How well do first-principles methods describe LaRu4P12 (Im-3)?

Band gap: calculated: r2SCAN 0.00 eV; r2SCAN+D3(BJ)-ATM 0.00 eV; PBEsol 0.00 eV; LDA 0.00 eV; optB88-vdW 0.00 eV; rSCAN 0.00 eV; WC 0.00 eV; PW91 0.00 eV; rev-vdW-DF2 0.00 eV; PBE 0.00 eV | experiment: 0 eV (a metal, no gap)
Debye temperature: calculated: r2SCAN 580 K | experiment: 603 K (from the low-temperature heat capacity, on a polycrystal)
Bulk modulus: calculated: HSE06 185 GPa; BEEF-vdW 156 GPa; HSE06+D3 202 GPa; MS2 176 GPa; rev-vdW-DF2 166 GPa; vdW-DF2 122 GPa; PBE 163 GPa; AM05 181 GPa; r2SCAN, Reuss's bound at 300 K 167 GPa; revPBE+D3 186 GPa; r2SCAN+D3 180 GPa; PBEsol 179 GPa; r2SCAN 173 GPa; LDA 186 GPa | experiment: 172 GPa (filled skutterudite); 170 GPa (synchrotron powder XRD in diamond anvil cell to 10 GPa)
Lattice constant a: calculated: vdW-DF3-opt2 8.086 Å; r2SCAN+rVV10 8.068 Å; PBE0 8.031 Å; HSE06 8.033 Å; PBE 8.109 Å; rVV10 8.195 Å; optB88-vdW 8.144 Å; LDA 7.99 Å; SCAN 8.053 Å; r2SCAN 8.084 Å; PBEsol 8.037 Å; HSEsol 7.988 Å; revTPSS 8.043 Å; HSE06+D3 7.94 Å | experiment: 8.06 Å (filled skutterudite); 8.056 Å; 8.061 Å (filled skutterudite, 300 K, synchrotron diffraction)